formula  space group  measured  theory  calculated bandgap energy [eV]
La₂PdPtP₂ (lanthanum palladium platinum phosphide)  #187  -  r2SCAN  0.00
Cs₂HgCdCl₆ (cesium mercury cadmium chloride)  #225  -  HSE06  1.74
CaSnSiS₄  #62  -  HSE06  3.17
BaAg₄Te₃ (barium silver telluride)  #166  -  r²SCAN+rVV10  0.33
KLaSe₂ (potassium lanthanum selenide)  #166  -  DD-r²SCANH with spin-orbit coupling  3.54
Mg₅CdTe₂O₁₂  #144  -  r2SCAN  3.26
Cs₂KNaTe₂ (cesium potassium sodium telluride)  #63  -  r2SCAN  2.15
tetrachloromethane (CCl₄)  #215  -  HSE06  5.20
LiGaAl intermetallic  #107  -  r2SCAN  0.00
ZnIn2I4  P21  -  r²SCAN+rVV10  2.42
BaCu4Te3  Cmcm  -  HSE06  0.23
KNaH₂ (potassium sodium hydride)  #166  -  evGW0  6.67
Au3TlGe  P4mm  -  PBE  0.00
anticotunnite sodium sulphide  -  -  HSE06  3.23
YSiB  I41md  -  r2SCAN  0.00
RhSCl  Pmmn  -  HSE06  0.90
magnesium indium telluride (MgIn₂Te₄)  #82  -  DD-RSH-CAM with spin-orbit coupling  2.03
Ga₂SiHSe₂  #164  -  G0W0 with spin-orbit coupling  2.10
Ba3Cu2Sc2O5S2  I4/mmm  band gap 3.27 eV (powder, diffuse reflectance)  HSE06  2.97
SbOCl  P4/nmm  -  r2SCAN  2.17
3R-zirconium dichloride  -  -  HSE06  1.39
Sr₃CdZn₅O₉ (strontium cadmium zinc oxide)  #9  -  DD-r²SCANH with spin-orbit coupling  4.03
Li₂SrGeS₄  #121  band gap 3.75 eV (powder, optical absorption edge)  HSE06  3.24
Ga(NH3)2Cl3  C2/m  -  HSE06  4.84
Y₂InSi₂ (yttrium indium silicide)  #127  -  r2SCAN  0.00
Sn3O4  Pccn  Sn3O4 (phase not stated): band gap 2.9 eV (approximate value)  HSE06  2.74
Rb2SbP  P212121  -  r²SCAN+rVV10  0.97
KSbCl₄  #13  -  HSE06  4.26
As₂Xe  #194  -  HSE06  1.72
BaHgTiSe₄ (barium mercury titanium selenide)  #40  -  HSE06  2.76
beta-Ag2Te  P21/c  band gap 0.01 eV (absorption derived from THz-to-UV reflectivity)  HSE06  0.00
NaGeNbO5  P21/c  -  HSE06  4.87